* Pt: PBEsol average volume per atom 15 Å^3/atom [expt.: volume 15.08 Å³/atom (diffraction)]
* InAlSbP in Pmm2: LDA average volume per atom 26 Å^3/atom
* SnGePAs in Cm, #8: revPBE+D3(BJ) average volume per atom 20 Å^3/atom
* PdNiSTe in P3m1, #156: PBEsol average volume per atom 17 Å^3/atom
* Ta₂W₂GeSi₇ in Pm, #6, 2/2 superlattice: r2SCAN average volume per atom 14 Å^3/atom
* Cu in Fm-3m: PET-OMat-S (machine-learned potential) average volume per atom 12 Å^3/atom [expt.: volume 11.60 Å³/atom (diffraction)]
* HfZrO₄ in Pmma, #51, 2/2 superlattice: PBEsol average volume per atom 14 Å^3/atom
* SbAsS₂I₂ in Pmc2₁, #26, 2/2 superlattice: rev-vdW-DF2 average volume per atom 28 Å^3/atom